Computed values

formula, symmetry, case, observed, functional, remark, result
Al4 Hg1 Se8 V1, F4̄3m, -, -, PBEsol, -, density ρ 5.320 g/cm3; mean nearest-neighbor separation 2.528 Å; lattice parameter along the a axis 10.74 Å; mean bond length between the V site and its 4 nearest neighbours 2.487 Å
Cr2 F18 Li6 Ti1, P3̄m1, -, -, PBE+U, -, largest on-site spin moment 2.030 μB
Cd1 Hg1 S4 Zn2, P3m1, ε_biax = +2% in the (0001) plane, -, PBE, -, cell volume per atom 24 A^3/atom
FeSbO4, F222, +1.6% biaxial strain in the (100) plane, -, PBE, -, "largest on-site spin moment 3.612 μB; strain energy per atom 5.810 meV/atom; average in-plane normal stress (+ tensile, − compressive) 4.424 GPa"
Hg5 S2 Se2 Te1, I4̄m2, Imm2 atomic arrangement with 57% mixed pairs, -, PBEsol, -, energy relative to the Imm2 ordering with 29% unlike pairs -1.222 meV/atom
Al2 Bi1 O6 Sc1, R3, under uniaxial strain of -0.8% in the [0001] direction, -, PBE, -, average lateral strain 0.122 %
O1 Pb6 Te5, C2/m, -, -, HSE06@PBE, -, calculated bandgap 1.0 eV
B4 Co2 Mo1, Immm, ε_biax = -1.5% in the (010) plane, "B4 Co2 Mo1 (Immm): a = 3.018, b = 3.079, c = 12.57 Å (diffraction, on the paper's own axes)", PBEsol, -, lattice parameter along the a axis 2.961 Å; cell parameter along the b axis 3.068 Å; c-axis lattice parameter 12.18 Å; density ρ 7.715 g/cm3; mean nearest-neighbor separation 1.900 Å; shortest B nearest-neighbour distance 1.757 Å
L12 Ni₃Fe, -, -, a = 3.545 Å (295 K), PBE, -, lattice parameter along the a axis 3.543 Å; density ρ 8.662 g/cm3; mean nearest-neighbor separation 2.505 Å; shortest Ni nearest-neighbour distance 2.505 Å; distance from Ni to its farthest first-shell neighbor 2.505 Å
As2 Cs1 Cu1 Ga1, P4̄m2, -, -, MS2, doubtful: it includes the strain energy of another functional's geometry, formation energy -0.2 eV/atom
2H-CuInO2, P63/mmc, -2% biaxial strain in the (0001) plane, -, PBE+D3, -, "strain energy per atom 6.720 meV/atom; average in-plane normal stress (+ tensile, − compressive) -3.762 GPa"
In1 N4 Sc2 Y1, Pmm2, ε_biax = -2% in the (001) plane, -, WC, -, direction-averaged hole mass mh (harmonic mean) 0.440 mₑ